Computed values

cubic AgBa<sub>2</sub>As (Fm-3m), lattice parameters set to Sr<sub>2</sub>AgAs values | DFT-HSE06 | calculated min. direct gap: 0.707 eV
Co2PdSn4 (R-3m) | DFT-r2SCAN | minimum optical phonon frequency ω<sub>min</sub> at the Γ point (imaginary modes negative): 91.38 cm-1
BaSr2As2 (P-3m1) | DFT-HSE06 (remark: without LO-TO splitting) | highest Γ-point phonon frequency: 157 cm-1
trigonal NiCu<sub>2</sub>O<sub>2</sub> (P-3m1) | PBEsol+U+SOC | mean density of states in a window of roughly ±0.2 eV centred on E<sub>F</sub>: 0.332 states/eV per atom | largest atomic spin magnetic moment: 1.652 μ_B | magnitude of the largest atomic orbital magnetic moment: 0.159 μ_B
orthorhombic AlMo<sub>2</sub> (Fmmm) | PET-MAD-S 1.6 (machine-learned potential) | V/N: 15.3 Å^3/atom
monoclinic Nb<sub>2</sub>Sc<sub>5</sub>O<sub>12</sub> (C2/m), -1.5% (100) biaxial strain | DFT-HSE06 | mean density of states in a window of roughly ±0.4 eV centred on E<sub>F</sub>: 0.045 states/eV per atom | energy relative to the unstrained structure: 4.544 meV atom⁻¹ | avg. in-plane stress (+ = tension): -4.419 GPa
triclinic AuSeBr (P-1) | r²SCAN+D3(BJ) | cell length a: 5.566 Å | unit-cell edge length b: 5.689 Å | unit-cell parameter c: 6.081 Å | D<sub>calc</sub>: 7.153 g cm⁻³ | average distance from each atom to its closest neighbor: 2.431 Å | ⟨d<sub>NN</sub>⟩ for Br: 2.456 Å
CuAu-ordered CuGaS2 (P-4m2) | DFT-r2SCAN (remark: doubtful: two programs disagree under PBEsol) | V/N: 18.6 Å^3/atom [measured: CuGaS2 (I-42d): volume 18.72 Å³/atom (diffraction)]
tetragonal AlAgSe<sub>2</sub> (P4<sub>2</sub>/m) | DFT-HSE06 | V/N: 32.8 Å^3/atom [measured: AlAgSe2 (I-42d): volume 23.83 Å³/atom (diffraction)]
tetragonal In<sub>2</sub>SeBr<sub>6</sub> (I4/m) | DFT-PBEsol | bulk elastic modulus: 19 GPa
AlB2-type ZrB<sub>2</sub> | DFT-HSE06 (remark: doubtful: it includes the strain energy of another functional's geometry) | formation energy: -1.11 eV atom⁻¹ [measured: formation enthalpy -76.7 kcal/mol (reference value adopted for thermochemical estimates)]
cubic AlCoMn<sub>2</sub> (F-43m), strained +4.5% in shear between [110] and [001] | DFT-r2SCAN (remark: doubtful: the run may have ended in a false, metastable or unconverged electronic or spin state) | largest atomic spin magnetic moment: 3.653 μ_B
Sc3GaN (P63/mmc) | DFT-r2SCAN | V/N: 17.2 Å^3/atom
tetragonal AuLi<sub>2</sub>NaI<sub>4</sub> (I-42m) | WC | bulk elastic modulus: 18 GPa
tetragonal GaLi<sub>2</sub>BO<sub>4</sub> (I-4) | MACE-MPA-0 (machine-learned potential) | VRH shear modulus G: 66.94 GPa | polycrystalline Young's modulus (Hill): 167.2 GPa | elastic stiffness constant C<sub>11</sub>: 185.3 GPa | elastic stiffness constant C<sub>12</sub>: 44.65 GPa | elastic stiffness constant C<sub>13</sub>: 96.48 GPa | elastic stiffness constant C<sub>33</sub>: 157.4 GPa
Sn3PbF4Br4 (Cm) | rVV10 | V/N: 26.3 Å^3/atom